PET-MAD-S 1.6 (machine-learned potential) predicts that orthorhombic ordered TiSi$_{0.75}$Ge$_{0.25}$ (Pmmm) has a cell volume per atom of 15 Å³/atom. PET-OMAD-S (machine-learned potential) gives monoclinic SnGeSeS (Cm) (4 + 4 superlattice) a cell volume per atom of 23 Å³/atom. PBEsol predicts that trigonal AlBNAs (P3m1) has a cell volume per atom of 12 Å³/atom. PBEsol predicts that rhombohedral lithium tantalum niobium oxide Li$_{2}$TaNbO$_{6}$ (R3) (2 + 2 superlattice) has a cell volume per atom of 11 Å³/atom. PBEsol predicts that cubic cesium cadmium lead bromide Cs$_{2}$CdPbBr$_{6}$ (Fm$\bar{3}$m) has a cell volume per atom of 36 Å³/atom. PET-OMAD-S (machine-learned potential) gives orthorhombic IrPd intermetallic (Pmmn) (2 + 2 superlattice) a cell volume per atom of 14 Å³/atom. PBEsol predicts that HfZrW2N4 (P-6m2) (1 + 1 superlattice) has a cell volume per atom of 11 Å³/atom. PET-OMat-S (machine-learned potential) predicts that tetragonal Al$_{3}$Au intermetallic (I4/mmm) has a cell volume per atom of 17 Å³/atom. MACE-MPA-0 (machine-learned potential) predicts that LaGdGe2Sn2 (Pmm2) (2 + 2 superlattice) has a cell volume per atom of 27 Å³/atom. SevenNet-l3i5+D3(BJ) (machine-learned potential) gives rhombohedral CdZnSeS (R3m) a cell volume per atom of 24 Å³/atom. SevenNet-l3i5 (machine-learned potential) gives tetragonal lithium strontium tantalum oxide Li$_{2}$SrTa$_{2}$O$_{7}$ (I4/mmm) a cell volume per atom of 12 Å³/atom. Experimentally, it has a volume of 11.83 Å³/atom (diffraction). GFN1-xTB (tight binding) gives Al2Ga2PAs2Sb (Amm2) (1 + 1 superlattice) a cell volume per atom of 24 Å³/atom. PBEsol gives Y2TaNbO8 (P-1) (2 + 2 superlattice) a cell volume per atom of 12 Å³/atom. optB88-vdW predicts that hexagonal La$_{2}$O$_{3}$ (P$\bar{3}$m1) has a cell volume per atom of 17 Å³/atom. In experiments on La2O3 (Ia-3), the volume is 18.62 Å³/atom (diffraction). PBEsol gives tetragonal MnCuCdAl intermetallic (P4mm) a cell volume per atom of 14 Å³/atom. GFN1-xTB (tight binding) predicts that zincblende GaP (F$\bar{4}$3m) has a cell volume per atom of 23 Å³/atom. Experimentally, it has a volume of 20.24 Å³/atom (diffraction). PBE+D3(BJ) predicts that hexagonal ordered W$_{0.5}$Mo$_{0.5}$Se$_{2}$ (P$\bar{6}$m2) has a cell volume per atom of 20 Å³/atom. MACE-MPA-0 (machine-learned potential) predicts that La4BiSbO4 (P4/mmm) (1 + 1 superlattice) has a cell volume per atom of 23 Å³/atom. Stillinger-Weber (force field) gives monoclinic Cd$_{2}$Hg$_{2}$S$_{2}$TeSe (Pm) (1 + 1 superlattice) a cell volume per atom of 28 Å³/atom. PET-OMat-S (machine-learned potential) gives monoclinic GaAlAsP (Pc) (2 + 2 superlattice) a cell volume per atom of 22 Å³/atom. CHGNet 0.3.0 (machine-learned potential) gives tetragonal nickel gallium germanide Ni$_{6}$GaGe (P4/mmm) (2 + 2 superlattice) a cell volume per atom of 11 Å³/atom. PBE+D3(BJ) gives zincblende AlSb a cell volume per atom of 29 Å³/atom. In experiments on it, the volume is 28.86 Å³/atom (diffraction). PBE gives tetragonal potassium niobium oxide KNbO$_{3}$ (P4mm) a cell volume per atom of 13 Å³/atom. Measurements on it find a volume of 12.98 Å³/atom (diffraction). MACE-MPA-0 (machine-learned potential) predicts that TiCrN2 (P4/mmm) (3 + 3 superlattice) (remark: not the ground state) has a cell volume per atom of 9 Å³/atom. PBEsol gives monoclinic In$_{2}$GaAlAs$_{2}$P$_{2}$ (Pm) (2 + 2 superlattice) a cell volume per atom of 24 Å³/atom. PBEsol gives cubic lead chloride PbCl$_{2}$ (Fm$\bar{3}$m) a cell volume per atom of 28 Å³/atom. In the lab, PbCl2 (Pnma) shows a volume of 25.91 Å³/atom (diffraction). PBE predicts that KNaLi2Cl2I2 (R3m) (1 + 1 superlattice) has a cell volume per atom of 28 Å³/atom. PBE predicts that orthorhombic TaNb$_{3}$C$_{2}$N$_{2}$ (Pmm2) (2 + 2 superlattice) has a cell volume per atom of 11 Å³/atom. PBE predicts that tetragonal niobium nitride NbN (I4$_{1}$md) has a cell volume per atom of 11 Å³/atom. Experimentally, NbN (Fm-3m) has a volume of 10.50 Å³/atom (diffraction). SevenNet-0+D3(BJ) (machine-learned potential) predicts that rhombohedral In$_{2}$Ga$_{2}$SbAs$_{3}$ (R3m) has a cell volume per atom of 27 Å³/atom. PBE gives perovskite KTaO$_{3}$ a cell volume per atom of 13 Å³/atom. When it is measured, the volume is 12.69 Å³/atom (298 K, diffraction). MACE-MPA-0 (machine-learned potential) gives orthorhombic nickel boride NiB (Pnma) a cell volume per atom of 8 Å³/atom. When NiB (Cmcm) is measured, the volume is 8.02 Å³/atom (diffraction).